DFT results

Within GFN1-xTB (tight binding), GaB3N3As (space group Pmm2, no. 25) (remark: doubtful: the gap is so narrow that the bands may be crossed or inverted) is found to have a computed smallest direct gap of 0.445 eV.
lanthanum aluminum oxide (space group I4/mcm, no. 140) was studied in HSE06@PBE, where its computed smallest direct gap equals 5.364 eV. Experimentally, LaAlO3 (perovskite, R-3c) has a band gap of 5.6 eV.
Within PW91, Li2TaNbO6 (lithium tantalum niobium oxide) (space group R-3, no. 148) ((0001) biaxial strain, ε = +2.4%) is found to have a computed smallest direct gap of 2.852 eV.
zirconium orthosilicate (space group Pmmm, no. 47) was studied in SCAN, where its computed smallest direct gap equals 1.939 eV.
CsPbIBr2 (space group P4/mmm) was studied in LDA, where its computed smallest direct gap equals 0.959 eV.
Within optB88-vdW, SnGe2Si3N8 (space group Pm, no. 6) is found to have a computed smallest direct gap of 2.686 eV.
Zn3InScO6 (zinc indium scandium oxide) (space group R3m, no. 160) (in the Zn3InAlO6 lattice) was studied in r²SCAN, where its computed smallest direct gap equals 1.909 eV.
Within HSE06, germanium(IV) selenide (space group I-42d, no. 122) is found to have a computed smallest direct gap of 2.600 eV. When GeSe2 (P21/c) is measured, the band gap is 2.5 eV (crystalline).
polar orthorhombic hafnium dioxide (space group Pca21, no. 29) was studied in PBE0, where its computed smallest direct gap equals 7.031 eV. In experiments on HfO2 (monoclinic, P21/c), the smallest direct gap is 5.61 eV (powder, 300 K, diffuse reflectance).
Ca2WMoO8 (calcium tungsten molybdenum oxide) (space group C2, no. 5) was studied in PBE0@PBE, where its computed smallest direct gap equals 5.834 eV.
AlB3N4 (space group Pmm2, no. 25) was studied in r²SCAN, where its computed smallest direct gap equals 3.590 eV.
Pb2TiSnO6 (lead titanium tin oxide) (space group Pmm2, no. 25) (in the Ba2TiSnO6 lattice) was studied in GGA-PBEsol, where its computed smallest direct gap equals 1.714 eV.